## In3 U1 (Pm-3m), (111) face, top layer In3 U1, then In3 U1
r²SCAN results
workfunction: 3.99 eV

## alpha-quartz silicon dioxide, complex of a boron substitutional on silicon and a hafnium substitutional on silicon
HSE06 results
remark: the host may rearrange around B_Si–Hf_Si(+1)
E_bind for p-type limit, EF = Ev (isolated defects minus complex): 0.52 eV

## In2 Se4 Sr1 (Fddd), (010) face, top layer a half-occupied layer of Sr, then Se, In2Se2, Se, Sr and Se, from the bulk band edges
r2SCAN+rVV10 results
IP: 4.77 eV

## FexZr1−xPt3 (x = 0.75) (Pm-3m), statistically disordered mixed crystal
r²SCAN results
ΔEf: -0.49 eV per atom

## Nb2 Pt1 Ru1 Sn2 (I-42d), (001) face, top layer a half-occupied layer of RuPt, then Nb2Sn2, from the bulk band edges
r²SCAN results
IP: 4.67 eV

## C1 Co1 Lu1 (P4_2/mmc), (001) face, top layer CoC, then Lu
r²SCAN results
workfunction: 5.30 eV

## Magnéli phase V8O15
r²SCAN results
mean atomic volume: 9.9 Å^3/atom
measured: volume = 9.90 Å³/atom (diffraction)

## Ni2P2Se3S3 (P1), (112) surface, ending in S (out of PS) over Se, Ni, P (out of PS) and S, from the bulk band edges
HSE06 results
conduction band minimum below the vacuum level: 3.73 eV

## ZnxMg1−xGeO3 (x = 0.25) (R-3), statistically disordered mixed crystal
r²SCAN results
mean first-shell distance R for Zn–O pairs: 2.14 Å
mean first-shell distance R for Mg–O pairs: 2.10 Å

## Ba2 Ca1 F2 O2 (I4/mmm), (001) face, top layer F, then Ba, from the bulk band edges
HSE06 results
IP: 4.51 eV

## Al1 In1 P2 (P-4m2), carbon substitutional on phosphorus, at the allowed chemical potentials that minimize its formation energy
r2SCAN with HSE06 band edges results
ΔHf (EF = E_VBM + Eg/2): 1.72 eV

## ThCl4 (I41/amd), O on Cl's site, in the growth that favours it most
r2SCAN+rVV10 with HSE06 band edges results
defect formation energy ΔHD,q (q = +1, EF = EV): 1.31 eV
defect formation energy ΔHD,q (q = 0, EF = EV): 2.41 eV
defect formation energy ΔHD,q (q = -1, EF = EV): 3.26 eV

## O12 Sr4 Ti1 Zr3 (P-1), aluminum substitutional on titanium
r2SCAN with HSE06 band edges results
remark: further charges may be stable
ZPL (e⁻ capture at q = 0): 3.26 eV
Franck–Condon shift for electron capture at charge 0: 1.27 eV
mean phonon energy ħω for electron capture at q = 0: 54 meV
lower-bound Huang-Rhys factor for capture of an electron by the defect with charge 0: 23.3
classical activation energy for non-radiative electron capture by a centre of charge 0: 0.78 eV
PL peak position for radiative electron capture by the 0 charge state: 1.99 eV

## YxBi1−xVO4 (x = 0.75) (I4_1/amd), statistically disordered mixed crystal
HSE06 results
calculated VBM–CBM gap: 4.15 eV

## gallium antimonide, diffusion of interstitial boron, singly positive
RPA+ on HSE06's orbitals results
three-dimensional diffusion barrier: 0.73 eV

## PtxTi1−xSe2 (x = 0.619) (P-3m1), statistically disordered mixed crystal
r2SCAN+rVV10 results
mean first-shell distance R for Pt–Se pairs: 2.52 Å
mean first-shell distance R for Ti–Se pairs: 2.57 Å

## Ba2 Pt1 Zn2 (C2/m), (100) face, top layer Ba, then Zn, Pt and Zn
r²SCAN results
outward displacement of the outermost Ba atoms relative to the slab centre: -0.06 Å

## Ba1 Mn1 O4 Rb1 (Pnma), (001) face, top layer Ba, then 2 O
r2SCAN+U results
calculated band gap at the surface: 2.09 eV

## Mn(OH)Cl (Pnma), (101) surface, ending in Cl over Cl
r2SCAN+U+rVV10 results
filled surface-state position with respect to the VB maximum: 0.53 eV
tensile surface stress τ averaged over in-plane directions: 0.7 N/m

## RhAs2 (P21/c), Sn on As's site, site 4e at 0.34 0.63 0.13, in the growth that favours it most
r2SCAN with HSE06 band edges results
ΔHf (EF = E_VBM + Eg/2): 0.47 eV

## SrZrF6 (Cmme), Al on Zr's site
r2SCAN with HSE06 band edges results
remark: further charges may be stable
ZPL (e⁻ capture at q = 0): 6.67 eV
Franck–Condon shift for electron capture at charge 0: 2.62 eV
mean phonon energy ħω for electron capture at q = 0: 51 meV
lower-bound Huang-Rhys factor for capture of an electron by the defect with charge 0: 51.1
classical activation energy for non-radiative electron capture by a centre of charge 0: 1.57 eV
PL peak position for radiative electron capture by the 0 charge state: 4.05 eV

## Fe1 Ni2 (C2/m), (310) face, top layer Fe1 Ni2, then Fe1 Ni2
r²SCAN results
outward displacement of the outermost Fe atoms relative to the slab centre: -0.01 Å
outward displacement of the outermost Ni atoms relative to the slab centre: -0.06 Å

## HZO (Pc), complex of a titanium substitutional on hafnium and an yttrium substitutional on zirconium, ordered alloy phase
HSE06 results
E_bind for Ti(Hf)^0 + Y(Zr)^0 → (Ti(Hf)–Y(Zr))^0 (isolated defects minus complex): 0.26 eV
E_bind for Ti(Hf)^0 + Y(Zr)^- → (Ti(Hf)–Y(Zr))^- (isolated defects minus complex): 0.14 eV
E_bind for Ti(Hf)^- + Y(Zr)^- → (Ti(Hf)–Y(Zr))^2- (isolated defects minus complex): -0.07 eV
E_bind for Ti(Hf)^2- + Y(Zr)^- → (Ti(Hf)–Y(Zr))^3- (isolated defects minus complex): -0.27 eV

## Cd2 Ge1 P4 Si1 (I-4), vacancy on the germanium sublattice, at the allowed chemical potentials that minimize its formation energy
r2SCAN with HSE06 band edges results
ΔHf (EF = E_VBM + Eg/2): 2.25 eV